| Formula | Symmetry | Functional | Calculated band gap [eV] | observed |
|---|---|---|---|---|
| BaZnAsF | P4/nmm | HSE06 hybrid DFT | 1.01 | - |
| ordered K<sub>0.5</sub>Na<sub>0.5</sub>F | Fd-3m | HSE06 hybrid DFT | 8.33 | - |
| copper nickel bromide (CuNiBr<sub>4</sub>) | Pc | r²SCAN+U+rVV10 | 0.30 | - |
| cesium silver copper chloride (Cs<sub>2</sub>AgCuCl<sub>5</sub>) | P4/mmm | r²SCAN+rVV10 | 0.00 | - |
| calcium carbide (Ca<sub>2</sub>C) | Fm-3m | DD-r²SCANH | 0.87 | - |
| Cl4 O25 W9 | P2 | r2SCAN meta-GGA | 2.18 | - |
| Au1 Br1 O1 | P2<sub>1</sub>/c | HSE06 hybrid DFT | 1.07 | - |
| W2CuYO8 | P-1, #2 | HSE06 hybrid DFT | 2.38 | - |
| Li2CdGeS4 | Pmn21 | HSEsol | 3.45 | band gap 3.15 eV |
| sodium magnesium arsenide (NaMgAs) | F-43m | HSE06 hybrid DFT | 1.74 | - |
| Cl2 Ga2 O5 Sr3 | I4/mmm | r2SCAN meta-GGA | 2.56 | - |
| hafnium nickel antimonide (Hf<sub>3</sub>Ni<sub>3</sub>Sb<sub>4</sub>) | I-43d | DFT (PBE) | 0.57 | - |
| platinum hafnium oxide (Pt<sub>2</sub>HfO<sub>6</sub>) | P-31m | HSE06 hybrid DFT | 3.31 | - |
| B2 Be2 O5 | Imm2 | HSE06 hybrid DFT | 7.70 | - |
| Cl13 Cu2 Ge2 Rb3 | Cm | HSE06 hybrid DFT | 0.85 | - |
| Li<sub>2</sub>O (dilithium oxide) | P6<sub>3</sub>mc | DFT (PBE) | 4.35 | Li2O (Fm-3m): optical gap 6.6 eV (optical absorption) |